Calculated properties

Within PBEsol, BaVMnP2 (F222) (remark: not the ground state) is found to have an average volume per atom of 19 Å³/atom.

Within MACE-MPA-0 (machine-learned potential), Co5Fe7NiPt (P4mm) (at p = 10 GPa) is found to have an average volume per atom of 11 Å³/atom.

AsBePSn (Cc) was studied in PBE0, where its average volume per atom equals 21 Å³/atom.

Within PBEsol, CMn6N2 (P-31m) (at p = 10 GPa) is found to have an average volume per atom of 9 Å³/atom.

Within MACE-MPA-0 (machine-learned potential), Ge2LaMo2O16Y3 (C2) (+1.5% (010) biaxial strain) is found to have an average volume per atom of 13 Å³/atom.

AlBaFO4Sr2 (I4/mcm) was studied in HSE06, where its average volume per atom equals 15 Å³/atom.

Within HSE06, B8 aluminum phosphide is found to have an average volume per atom of 16 Å³/atom.

Within PBEsol, LaO6Sr2Ta (C2/m) (-2% (001) biaxial strain) is found to have an average volume per atom of 15 Å³/atom.

Br5ClRb2Zr (I4mm) was studied in PBEsol, where its average volume per atom equals 33 Å³/atom.

Within PET-OMat-S (machine-learned potential), AlRh2W (P4/mmm) is found to have an average volume per atom of 14 Å³/atom.

C10H8I2N2Pt (C2/c) (at p = 2 GPa) was studied in r²SCAN+D3(BJ), where its average volume per atom equals 11 Å³/atom. In the lab, C10H8I2N2Pt (C2/c) at ambient pressure shows a volume of 13.24 Å³/atom (295 K, diffraction).

Within SevenNet-0 (machine-learned potential), AlGa6PSb6 (Imm2) is found to have an average volume per atom of 28 Å³/atom.